Simulation summary

When Ti(CO$_3$)$_2$ in P2$_1$/c, No. 14 is calculated with hybrid DFT (HSE06), the computed smallest valence-to-conduction band separation at the same k-point is 3.47 eV, the crystal density is 2.50 g cm⁻³ and the signed distance to the hull of all other phases (positive above) is 38 meV/atom.

We ran revTPSS on D022 VNi$_3$ and found that its V/N is 10.7 Å³/atom. Experimentally, it has a volume of 11.31 Å³/atom (diffraction).

We ran strained cells' stresses (r²SCAN+rVV10) on Sr$_2$Bi$_2$Te$_5$ in P$\bar{3}$m1, No. 164 (temperature: 600, carriers: electrons, doping: 19) and found that its longitudinal (P-wave) modulus fed into AMSET is 59 GPa.

We ran DFT (r2SCAN) on the Heusler Pd$_2$ZrIn(211) surface and found that its work function is 3.93 eV.